Computed values

Task: estimate the perturbation theory (r²SCAN) result for ordered Mg₀.₁₂₅Cd₀.₈₇₅Te₂ (P1̄) (temperature: 900, bands: hse06, carriers: electrons, doping: 19).
Answer: high-frequency dielectric constant ε∞ used in the AMSET calculation 12.0

Q: What does DFT (r2SCAN) give for a (011)-oriented KBaBiUO₇ surface (Imma) (remark: may be polar)?
A: The surface energy γ is 0.84 J m-2.

Task: estimate the HSE06, on the structure from r²SCAN+rVV10, of the electrons alone, at long wavelengths result for HfNbONS₂ (P2₁).
Answer: birefringence Δn calculated with HSE06 0.199 and refractive index n (HSE06) 2.955

Task: estimate the DFT (r2SCAN) result for Nb6InSi (Pm-3).
Answer: formation energy per atom -0.21 eV/atom

Q: What does r²SCAN+U give for GaCrVO4Cl (P-1)?
A: The formation energy per atom is -2.17 eV/atom.

Task: estimate the DFT (r2SCAN) result for Ba₁₃La₂Ti₁₆O₄₈ (R3m).
Answer: maximum longitudinal piezoelectric constant e33 7.99 C/m², piezoelectric charge coefficient d33 along the direction of its maximum 225.6 pC/N, largest g33 over all crystal orientations 94.7 mV m/N, largest shear piezoelectric strain constant 456.6 pC/N, hydrostatic piezoelectric coefficient dh 29.4 pC/N and maximum thickness-mode coupling k_t² for longitudinal bulk acoustic waves 46.2 %

Q: What does r²SCAN+rVV10 with independent particles and HSE06's gap give for InTeI (P3m1)?
A: The spread in the absorption edge across light polarizations is 0.63 eV, the independent-particle electronic dielectric constant is 6.30, the photovoltaic efficiency limit for an absorber thickness of 500 nm is 22.0 % and the α(589 nm) is 1.58 per μm.

Task: estimate the hybrid DFT (HSE06) result for AgBiS₂ (C2/c).
Answer: calculated smallest valence-to-conduction band separation at the same k-point 1.89 eV and calculated energy gap including spin-orbit interaction 1.39 eV
Experiment gives AgBiS2 (alloy, Fm-3m) a band gap of 0.98 eV (295 K, UV-Vis-NIR absorption).